DFT results

Ga4S3Se3 in P2/m, on the lattice of Al4S3Se3
functional: PBE+D3(BJ)
computed band gap: 0.00 eV

Nb2TaZrN4 in R-3m, rhombohedral
functional: MACE-MPA-0 (machine-learned potential)
remark: without LO-TO splitting
highest Γ-point phonon frequency: 486 cm⁻¹

NiO in P63mc, on the lattice of ZnO
functional: GGA-PBE
magnetic moment per atom: 0.99 μB/atom

ZrVN2 in Pmm2
functional: GGA-PBEsol
magnetic moment per atom: 0.05 μB/atom

SiGeN2O in P21
functional: GGA-PBE
computed band gap: 3.94 eV

HgRu3C in Pm-3m, cubic, -3% strain applied along the [110] axis
functional: r²SCAN
computed band gap: 0.00 eV

Ag4CuNiSn2 in Pm, -1.2% biaxial strain in the (010) plane
functional: PET-OMat-S (machine-learned potential)
average volume per atom: 17.3 Å³ per atom

MoTi2NbC4 in Cmm2, orthorhombic
functional: MACE-MPA-0 (machine-learned potential)
remark: without LO-TO splitting
highest Γ-point phonon frequency: 544 cm⁻¹

PtPd3SiGe3 in Pm
functional: GGA-PBE
average volume per atom: 16.3 Å³ per atom

Cu3Sn5O8 in P4mm, tetragonal, ε_biax = -2.25% in the (001) plane, all other strains zero
functional: rev-vdW-DF2
nearest-neighbor distance averaged over all atoms: 2.093 Å
d_min(O–first shell): 1.920 Å
largest O–ligand distance in the first coordination shell: 2.238 Å

Bi2SnSe4 in Cccm, orthorhombic
functional: PET-MAD-S 1.6 (machine-learned potential)
formation energy per atom: -0.35 eV/atom

4H-silicon carbide in P63mc, hexagonal
functional: GGA-PBE
lowest optical-branch frequency at the BZ center (negative for an imaginary mode): 190.9 cm⁻¹

CsPbI2Br in P4/mmm, at 2 GPa
functional: GGA-PBEsol
volume change: -8.296 %

NaYAsBr in P4/mmm, -1% biaxial strain in the (001) plane
functional: CHGNet 0.3.0 (machine-learned potential)
average volume per atom: 25.1 Å³ per atom

TiO (titanium monoxide) in Pm-3m, cubic
functional: PET-OMat-S (machine-learned potential)
average volume per atom: 11.3 Å³ per atom
lab value: TiO (Fm-3m): volume = 9.11 Å³/atom (diffraction)

ordered TiGa0.5Al0.5 in P4/mmm, tetragonal
functional: GGA-PBE
lowest optical-branch frequency at the BZ center (negative for an imaginary mode): 151.4 cm⁻¹